DFT results

Calculations on Ga9Rh3Sc2 (C2/c, No. 15) with DFT (r2SCAN) yield a V/N of 16 A^3/atom. Calculations on AgI2In (P-421m, No. 113) with r2SCAN+rVV10 yield a V/N of 38 A^3/atom. Calculations on CrP (Pnma, No. 62) with DFT (r2SCAN) yield a V/N of 14 A^3/atom. In the lab, CrP (Pnma) shows a volume of 12.47 Å³/atom (diffraction). Calculations on Cr2O5V (P-1, No. 2) with r2SCAN+U yield a V/N of 10 A^3/atom. With DFT (r2SCAN), we obtain for Ag2HgMoS4 (I-42m, No. 121) a V/N of 24 A^3/atom. Calculations on NiCr3O6 (R-3m) with r2SCAN+U yield a V/N of 11 A^3/atom. Calculations on GeNbTe4Ti (R3m, No. 160) with r2SCAN+rVV10 yield a V/N of 27 A^3/atom. Calculations on GePtY2 (P21/m, No. 11) with DFT (r2SCAN) yield a V/N of 23 A^3/atom. Calculations on Hf3MgMo (P4/nmm, No. 129) with DFT (r2SCAN) yield a V/N of 21 A^3/atom. Calculations on Al2CaMnO6 (Cmcm, No. 63) with r2SCAN+U yield a V/N of 11 A^3/atom. With DFT (r2SCAN), we obtain for InN6W2Y (P21/c, No. 14) a V/N of 15 A^3/atom. Calculations on FePdF4 (Cmmm) with r2SCAN+U yield a V/N of 13 A^3/atom. With hybrid DFT (HSE06), we obtain for NaYS2 (R-3m) a V/N of 23 A^3/atom. Experimentally, it has a volume of 22.49 Å³/atom (302 K, diffraction). With r2SCAN+rVV10, we obtain for BiLaPdS5 (Pca21, No. 29) a V/N of 22 A^3/atom. With DFT (r2SCAN), we obtain for Ca3O5Ti (R-3m, No. 166) a V/N of 15 A^3/atom. Calculations on MgCu23Al8 (Fm-3m) with DFT (r2SCAN) yield a V/N of 12 A^3/atom. Calculations on BaNiO4Y (Pmmm, No. 47) with r2SCAN+U yield a V/N of 13 A^3/atom. With DFT (r2SCAN), we obtain for ORuTi2 (C2/m, No. 12) a V/N of 13 A^3/atom. Calculations on ScIn2N3 (P3m1) with DFT (r2SCAN) yield a V/N of 14 A^3/atom. With r2SCAN+rVV10, we obtain for AsIn2Se6V (Pc, No. 7) a V/N of 25 A^3/atom. Calculations on Al5CaP3 (P21/m, No. 11) with DFT (r2SCAN) yield a V/N of 21 A^3/atom. Calculations on IrO4Ru (Cmmm, No. 65) with r2SCAN+rVV10 yield a V/N of 10 A^3/atom. With r2SCAN+rVV10, we obtain for CoIr2S5 (I-4, No. 82) a V/N of 18 A^3/atom. With r2SCAN-L, we obtain for Ba2GePd3 (R-3m, No. 166) a V/N of 22 A^3/atom. Calculations on LaGe (P21/c) (no spin) with DFT (r2SCAN) yield a V/N of 28 A^3/atom. When LaGe (Cmcm) is measured, the volume is 26.46 Å³/atom (diffraction). Calculations on Ba3CS (C2) with DFT (r2SCAN) yield a V/N of 40 A^3/atom. With DFT (r2SCAN), we obtain for OSrZn (Pbcm, No. 57) a V/N of 17 A^3/atom. Calculations on GaLaMg2O5 (P1, No. 1) with DFT (r2SCAN) yield a V/N of 11 A^3/atom. Calculations on Fe2PdS4 (P21/c, No. 14) with r2SCAN+rVV10 yield a V/N of 20 A^3/atom. Calculations on CrCu2Nb2S6 (P-3m1, No. 164) with r2SCAN+rVV10 yield a V/N of 17 A^3/atom. With DFT (r2SCAN), we obtain for BLa7 (P21/m, No. 11) a V/N of 34 A^3/atom. Calculations on Cu2IrRe2RhS8 (I-42m, No. 121) with hybrid DFT (HSE06) yield a V/N of 17 A^3/atom.